Crystal	Symmetry	System	Method	Remark	Result	measured
Cu6Fe2GeS8	P-4m2	-	MACE-MPA-0 (machine-learned potential)	not the ground state	lowest zone-centre optic mode frequency (negative when imaginary) 62.42 cm^-1	-
TaOBr$_{3}$	Aem2	-	rev-vdW-DF2	-	formation energy per atom -1.65 eV atom⁻¹	-
Mo$_{2}$IrPt$_{5}$ intermetallic	Amm2	(001) biaxial strain, ε$_{∥}$ = +2%, ε$_{⊥}$ = 0	r²SCAN	-	mean nearest-neighbor separation 2.725 Å; shortest center-to-vertex distance in the Mo coordination polyhedron 2.771 Å; longest Mo bond length in the first coordination shell 2.832 Å	-
B2 ScRu	Pm-3m	-	GGA-PBEsol	-	K$_{0}$ 157 GPa	-
Zr4BN3	Pm-3m	at 6 GPa	OFR2	-	mean density of states in a window of roughly ±0.2 eV centred on E$_{F}$ 0.309 states/eV per atom	-
lanthanum copper oxide LaCuO$_{3}$	Ama2	-	TM	doubtful: the cell isn't fully relaxed	volume per atom 13.8 Å3/atom	LaCuO3 (P4/mmm): volume = 11.59 Å³/atom (diffraction)
InAlPSb	P21/m	+1% biaxial strain in the (001) plane	r²SCAN	-	a-axis length 3.849 Å; unit-cell edge length b 5.020 Å; lattice parameter c 9.735 Å; density ρ 5.243 g/cm³; mean nearest-neighbor separation 2.577 Å; shortest center-to-vertex distance in the Al coordination polyhedron 2.390 Å	-
Mo$_{2}$Ru$_{3}$ intermetallic	P3m1	under 12 GPa	LDA	-	mean density of states in a window of roughly ±0.2 eV centred on E$_{F}$ 0.870 states/eV per atom	-